Task: estimate the vdW-DF-cx result for CaH12O6Br2 (space group P321) (under uniaxial strain of +1% in the [0001] direction, other dimensions fixed).
Answer: hole mass (harmonic mean over directions) 1.335 m_e

Q: What does DFT (PBEsol) give for PtIn2 (space group Fm-3m) (remark: without LO-TO splitting)?
A: The highest zone-center phonon is 140 cm-1.

Task: estimate the PW91 result for MnFeNi2 (space group Pmmm).
Answer: magnetic moment 0.00 μB/atom

Task: estimate the DFT (PBEsol) result for HfVN2 (space group P-6m2) (at the lattice parameters of HfTiN2).
Answer: density of states within about 0.2 eV of the Fermi level 0.622 states/eV per atom and mean Fermi velocity 2.979 10⁵ m/s

Q: What does DFT (PBEsol) give for ordered CdS0.5Se0.5 (space group R-3m)?
A: The elastic constant C13 is 58.08 GPa, the elastic constant C33 is 117.2 GPa, the elastic constant C44 is 38.44 GPa, the Poisson's ratio (Hill average) is 0.311, the longitudinal speed of sound in a polycrystal is 4.301 km/s and the transverse speed of sound in a polycrystal is 2.253 km/s.

Task: estimate the rev-vdW-DF2 result for NbW2ReS8 (space group Pmm2) (-1.6% (010) biaxial strain).
Answer: density of states within about 0.4 eV of the Fermi level 0.387 states/eV per atom, energy relative to the unstrained cell 7.177 meV/atom and mean in-plane stress, positive in tension -3.586 GPa

Task: estimate the DFT (LDA) result for scandium aluminate (ScAlO3) (space group Cm) (uniaxial strain ε = -1.6% along [100]) (remark: doubtful: the differences between the cells may be largely numerical noise or rounding).
Answer: hole mass (harmonic mean over directions) 1.673 m_e

Q: What does PET-MAD-S 1.6 (machine-learned potential) give for thallium tetrafluoroaluminate (TlAlF4) (space group I4/mcm)?
A: The volume is 13.7 Å³/atom.
In the lab, it shows a volume of 14.11 Å³/atom (diffraction).